First-principles data

[LDA] RbAgO2 (Cmcm, orthorhombic), (100) surface plane, thickness t = 4.6 Å: theoretical minimum direct band gap = 1.412 eV
[WC] Y2SSeH2 (P-3m1, trigonal), (11-20) surface plane, thickness t = 7.5 Å: EA = 3.20 eV
[PBEsol+SOC] Zr2Fe3Si (P6_3/mmc, hexagonal): total magnetic moment per atom = 0.67 μ_B/atom
[LDA] CaAuAl (P31m), neutral Ca vacancy, 27-atom cell, from the pure elements (remark: doubtful: it includes the strain energy of another functional's geometry): formation enthalpy = 3.20 eV
[r2SCAN+D3(BJ)] TaMo3Se8 (Pmm2, orthorhombic), point defect P_Se (site 3 of 4), 1/16 substitution (remark: doubtful: the cells may differ in a second way, such as a distortion that only some of them made, so their differences needn't come from the stated change): ΔE_sub = 1.31 eV
[r2SCAN] Ga2AlN2P (Imm2, orthorhombic), neutral point defect Al_P, 30-atom cell, chemical potentials of the pure elements: formation enthalpy = 3.19 eV
[r2SCAN] BaTiP2S8 (P-3), Si substituting for P, 1 in 6: theoretical max. energy gap near E_F = 1.061 eV, theoretical energy gap between occupied and unoccupied states = 0.000 eV
[HISS] Mg2Rh9Zn (P4/mmm, tetragonal), point defect Ru_Rh (site 1 of 4), 1/36 substitution: density of electronic states g(E) within roughly 0.4 eV on either side of the Fermi level = 0.593 states/eV per atom
[HSE06] TiMnTe4 (P-3m1, trigonal): density of electronic states g(E) within roughly 0.4 eV on either side of the Fermi level = 0.349 states/eV per atom, spin polarization around the Fermi energy = 56.65 %, maximum local spin moment = 3.982 Bohr magnetons
[r2SCAN+rVV10] V4Fe5Al (P4/mmm, tetragonal), (110) surface plane, thickness t = 8.0 Å (remark: doubtful): total magnetic moment per atom = 0.40 μ_B/atom
[r2SCAN] hexagonal perovskite RbCoCl3 (P6_3/mmc, hexagonal): maximum local spin moment = 2.625 Bohr magnetons [lab value: ordered moment 3.19 μB (for Co, 1.5 K, neutron powder diffraction)]
[optB88-vdW] Hf2PtAu, film with its surfaces parallel to the (001) planes, film thickness ~13 Å, plane indexed on the ordered lattice, Zr replacing the outermost Hf atoms: theoretical bandgap energy = 0.00 eV
[r2SCAN] NaAgN2O4 (Fdd2), (100) surface, 9.6 Å film: average nearest-neighbour interatomic distance = 1.513 angstrom, vertical distance between the film's topmost and bottommost nuclei = 8.140 angstrom, shortest interatomic distance = 1.249 angstrom
[r2SCAN+rVV10] HfRuNiSi2 (I-4m2, tetragonal), (100) surface plane, thickness t = 7.6 Å: density of electronic states g(E) within roughly 0.2 eV on either side of the Fermi level = 0.624 states/eV per atom
[PBEsol] Pt3Ni5 (P4/mmm), (110) surface, 9.4 Å film: γ_surf = 2.44 J/m2
[r2SCAN] Zr8CO3 (C2/m, monoclinic), neutral point defect V_Zr (site 1 of 3), 36-atom host supercell: mean outward NN displacement Δr around the defect = 0.129 angstrom, maximum change in position of a host atom = 0.138 angstrom
[r2SCAN] Ta3Mo5 (P4/mmm, tetragonal), neutral point defect V_Mo (next to 2 Mo and 6 Ta), 32-atom host supercell: mean outward NN displacement Δr around the defect = -0.042 angstrom, maximum change in position of a host atom = 0.052 angstrom
[PBEsol+SOC] monoclinic Gd2O3 (C2/m, monoclinic), point defect As_O (site 3 of 5), 1/18 substitution (remark: doubtful): net spin magnetic moment per cell = 82.46 Bohr magnetons, maximum local spin moment = 6.744 Bohr magnetons, maximum absolute m_orb over all atomic sites = 0.046 Bohr magnetons
[vdW-DF-C09] Mo3S3I (R-3, rhombohedral), neutral point defect S_i, 28-atom host supercell: density of electronic states g(E) within roughly 0.4 eV on either side of the Fermi level = 0.475 states/eV per atom
[MACE-MPA-0 (machine-learned potential)] Si2GeSn (P2/m, monoclinic), point defect Sb_Si (next to 1 Ge and 3 Si), 1/16 substitution: ΔE_sub = 0.24 eV
[r2SCAN] Ti6RuCu5 (Cmm2, orthorhombic), (010) surface plane, thickness t = 6.5 Å: vacuum work function = 4.23 eV
[r2SCAN] Ba6Ni5O15 (R32, rhombohedral), point defect Pd_Ni (site 2 of 3), 1/5 substitution: net spin magnetic moment per cell = 2 Bohr magnetons, maximum local spin moment = 1.618 Bohr magnetons
[r2SCAN+SOC] IrCu (C2/m, monoclinic), (010) surface plane, thickness t = 8.0 Å: theoretical bandgap energy = 0.00 eV
[r2SCAN+SOC] La3Ru2Sn7 (P2/m, monoclinic), point defect Pb_Sn (site 3 of 4), 1/14 substitution: density of electronic states g(E) within roughly 0.4 eV on either side of the Fermi level = 0.587 states/eV per atom
[LDA] Ru4RhPt3 (P4mm, tetragonal), (110) surface plane, thickness t = 3.8 Å (remark: doubtful: it includes the strain energy of another functional's geometry): γ_surf = 3.18 J/m2
[r2SCAN+rVV10] spinel GeCu2O4 (I41/amd) (remark: not the ground state): maximum local spin moment = 0.696 Bohr magnetons [lab value: ordered moment 0.89 μB (for Cu, 2 K, neutron powder diffraction)]
[r2SCAN] Pd2InGa (P4/mmm, tetragonal), (110) surface plane, thickness t = 8.7 Å: γ_surf = 0.90 J/m2
[r2SCAN] AuCu (Pm-3m, cubic): cell length a = 3.073 angstrom
[PET-OMat-S (machine-learned potential)] Pb5STe4 (C2/m), (010) surface, 4.5 Å film: γ_surf = 0.15 J/m2
[r2SCAN] Ta2Ge (Pnma), (100) surface, 10.2 Å film: density of electronic states g(E) within roughly 0.2 eV on either side of the Fermi level = 0.533 states/eV per atom
[HSE06] InAl3N2P2 (P3m1, trigonal): density of electronic states g(E) within roughly 0.4 eV on either side of the Fermi level = 0.059 states/eV per atom
[MACE-MPA-0 (machine-learned potential)] FePd2Pt2 (Cm): speed of sound (shear waves, polycrystal) = 2.215 km/s, elastic Debye temperature θ_D = 300.6 K